First-principles data

When Li2Zr3N4 (P-3m1) is calculated with DFT-r2SCAN, the net magnetization is 0.0 μB per atom. When ordered Ta1.25Nb0.75O3 (P321, trigonal) is calculated with DFT-HSE06, the net magnetization is 0.0 μB per atom. We ran DFT-r2SCAN on AsSc2Te (R-3m, rhombohedral) and found that its net magnetization is 0.0 μB per atom. When B2F2O7P2 (R-3, rhombohedral) is calculated with DFT-r2SCAN, the crystallographic density Dx is 2.76 g/cm3, the signed distance to the hull of all other phases (positive above) is 25 meV atom⁻¹ and the energy of cohesion is 5.68 eV atom⁻¹. Experiment gives Mg0.25Zn0.75O (alloy, wurtzite, P63mc) a band gap of 3.8 eV (film, 300 K, optical absorption). When ordered Mg0.25Zn0.75O (Pmn21, orthorhombic) is calculated with DFT-r2SCAN, the theoretical bandgap is 1.9 eV. When Bi2PtSr4 (I-42d, tetragonal) is calculated with DFT-r2SCAN, the net magnetization is 0.0 μB per atom. We ran DD-RSH-CAM with spin-orbit coupling on ZnGaAsS (R3m) and found that its theoretical Eg^dir − Eg (DD-RSH-CAM) is 0.00 eV. When S4Tm3 (I4/mmm, tetragonal) is calculated with r²SCAN+rVV10, the modulus of rigidity is 56 GPa and the Young's modulus is 140 GPa.